Calculated properties

- YAlO3 in R-3c, (11-20) face, 10.6 Å film: LDA calculated bandgap 3.9 eV
- NaLiCuW2O8 in P1: PBE V/N 12 A^3/atom
- InAl2P2As in P3m1: LDA relative permittivity ε_r (electronic contribution, averaged over directions) 9.508
- GeSi3 in C2/m, (100) face, 6.3 Å film, hydrogen-capped: PBEsol calculated bandgap 1.3 eV
- MgZn4SSe4 in R3m: PET-OMat-S+D3(BJ) (machine-learned potential) (remark: without LO-TO splitting) highest Γ-point phonon frequency 341 cm-1
- TiTaRu2 in P4/mmm: r2SCAN density of states within about 0.2 eV of the Fermi energy 0.709 states/eV per atom, average Fermi velocity 3.438 10⁵ m/s
- Ga4AlP5 in Imm2, neutral v_Ga (site 2 of 2), 30-atom cell: PBE calculated largest spacing between adjacent energy levels near the Fermi level 1.446 eV, calculated HOMO-LUMO gap 0.000 eV
- 2H-WS2, nanosheet, 5 layers: r²SCAN+rVV10 valence band maximum below the vacuum level 5.3 eV [experiment: WS2 (R3m): ionisation energy = 5.74 eV (film, 1 layer)]
- Ga6P3Sb2As in P1, neutral As_Sb, 48-atom cell, from the pure elements: LDA (remark: doubtful: it includes the strain energy of another functional's geometry) formation energy E_f -0.4 eV
- Pt2AgCu4Al3 in Cm, (010) surface, 4.2 Å film: PBEsol (remark: doubtful) density of states within about 0.2 eV of the Fermi energy 0.331 states/eV per atom
- Al6P2AsSb3 in Pmm2: PW91 calculated largest spacing between adjacent energy levels near the Fermi level 0.889 eV, calculated HOMO-LUMO gap 0.889 eV
- Pt3In5Ga in I-4m2, (100) face, 4.5 Å film: PBE surface energy σ 0.7 J/m²